Crystal & Symmetry & System & Functional & Remark & Result & experiment \\
\hline
hexagonal MoVTe₄ & P6̄m2 & - & rev-vdW-DF2 & - & density of states within about 0.4 eV of the Fermi level 0.365 states/eV per atom; spin polarisation near the Fermi level -17.34 %; largest spin moment on one atom 0.843 μB & - \\
rhombohedral In₄NPAs₂(112̄0) slab & R3m & 6.1 Å thick film & PBEsol & - & mean distance to the nearest neighbour 2.411 Å; distance between the film's outermost nuclei 4.934 Å; shortest distance between two atoms 2.079 Å & - \\
chalcopyrite silver gallium selenide & I4̄2d & - & PBE & - & volume 26 Å³/atom & volume = 24.26 Å³/atom (diffraction) \\
cubic IrAl₃(111) slab & Pm3̄m & 6.7 Å thick film & PBEsol & doubtful: the k-mesh, or the interpolation on it, may be too coarse & surface energy 1.1 J/m2 & - \\
hexagonal MgZnO₂(112̄0) slab & P6̄m2 & 3.5 Å thick film & PBEsol & - & electron affinity 3.3 eV & - \\
orthorhombic ZrHf₂TaNbN₅ & Imm2 & - & PBEsol & - & density of states within about 0.4 eV of the Fermi level 0.380 states/eV per atom & - \\
cristobalite-type boron phosphate & I4̄ & vanadium substituting for P, on 1 of 5 sublattice sites & r²SCAN & - & lattice constant a 4.421 Å; lattice constant c 6.764 Å; mean distance from the doped site to its 4 nearest neighbours 1.706 Å; change in volume per atom 4.668 % & - \\
Cu2CaO2 & I41/amd & N substituting for O, 25% N & PBEsol & - & net spin moment of the cell 0.989 μB; largest spin moment on one atom 0.274 μB & - \\
monoclinic NiPtPdAu & Cm & - & PBEsol & doubtful: it includes the strain energy of another functional's geometry & energy of mixing from Pt2PdAu and Ni2PdAu in the Pmm2 structure -18.97 meV/atom & - \\
Eu4Se3S & Pm-3m & - & MACE-MPA-0 (machine-learned potential) & - & formation energy -2.1 eV/atom & - \\
trigonal MoSSe & P3̄m1 & two-dimensional crystal, thickness 1 layer & PBE0@PBE & doubtful & ionization potential 6.6 eV & - \\
rock-salt LiBr & Fm-3m & (001) surface, 13.8 Å film & r²SCAN & - & mean distance to the nearest neighbour 2.675 Å; distance between the film's outermost nuclei 11.08 Å; shortest distance between two atoms 2.594 Å & - \\
fcc platinum(001) slab & - & 9.9 Å thick film & r²SCAN & - & work function 5.7 eV & Pt (Fm-3m): work function = 5.32 eV (Richardson plot, thermionic emission) \\
orthorhombic NbWS₄ & Pmma & two-dimensional crystal, thickness 1 layer & rev-vdW-DF2 & - & calculated band gap 0.0 eV & - \\
WMo & Amm2 & - & revPBE & - & calculated band gap 0.0 eV & - \\
Hf2TiC3 & P-3m1 & neutral Ti-on-Hf antisite, 24-atom cell, from the pure elements & PBE & - & formation energy 0.4 eV & - \\
ilmenite-type MnNiO3 & R-3 & (0001) surface, 18.2 Å film & PBE & not the ground state & work function 4.9 eV & - \\
monoclinic magnesium antimonide (Mg₃Sb₂) & C2/m & ε_biaxial = -2%, strain plane (101̄0) & PBE & - & calculated gap between filled and empty levels 0.000 eV & - \\
monoclinic ScInAl₂N₄ & P2/m & neutral In_Al defect (site 1 of 2), 32-atom host supercell, chemical potentials taken from the elemental phases & PET-OMat-S (machine-learned potential) & - & formation energy 3.6 eV & - \\
triclinic Hf₄TiSnS₁₂ & P1̄ & two-dimensional crystal, 2-layer-thick film & rev-vdW-DF2 & - & cleavage energy 0.3 J/m2 & - \\
monoclinic Mg₄ZnO₅ & C2/m & - & PBEsol & - & calculated widest gap near the Fermi level 3.449 eV; calculated gap between filled and empty levels 3.449 eV & - \\
OsSe2 & Pa-3 & (001) surface, 11.9 Å film & r²SCAN & - & ionization potential 4.9 eV & - \\
1T-nickel ditelluride(112̄0) slab & P3̄m1 & 7.7 Å thick film & PBE & - & density of states within about 0.2 eV of the Fermi level 0.633 states/eV per atom & - \\
rhombohedral NiCuAl₅ & R3m & Zn_Al defect (site 3 of 5), on 1 of 20 sublattice sites & PET-OMat-S (machine-learned potential) & - & substitution energy 0.1 eV & - \\
FeCoNi & P2/m & (001) surface, 6.1 Å film & PBE & - & density of states within about 0.2 eV of the Fermi level 0.968 states/eV per atom; spin polarisation near the Fermi level -69.17 %; largest spin moment on one atom 2.788 μB & - \\
trigonal Pt₂STeSe₂ & P3m1 & - & PBE+D3(BJ) & - & density of states within about 0.4 eV of the Fermi level 0.312 states/eV per atom; energy of mixing from Pt2SSe3 and Pt2STe3 in the P3m1 structure 21.64 meV/atom & - \\
tetragonal WReO₆ & P4/mmm & neutral V_O defect (next to 2 Re), supercell of 32 atoms & PBE & - & density of states within about 0.4 eV of the Fermi level 0.268 states/eV per atom & - \\
tetragonal SrAl₄ & I4/mmm & Cs_Sr defect, on 1 of 5 sublattice sites & PET-OMat-S (machine-learned potential) & - & substitution energy 2.1 eV & - \\
HfTaS2Se2 & P2/m & sheet, 1 layer & PBE+D3(BJ) & - & density of states within about 0.2 eV of the Fermi level 0.361 states/eV per atom & - \\
B1 scandium nitride(110) slab & - & 6.4 Å thick film & PBE & - & mean distance to the nearest neighbour 2.077 Å; distance between the film's outermost nuclei 4.529 Å; shortest distance between two atoms 2.075 Å & - \\
monoclinic WTi₃C₄ & C2/m & - & PBE & - & density of states within about 0.4 eV of the Fermi level 0.276 states/eV per atom & - \\
orthorhombic platinum silicide(100) slab & - & 8.4 Å thick film & PET-MAD-S 1.6 (machine-learned potential) & - & surface energy 1.5 J/m2 & - \\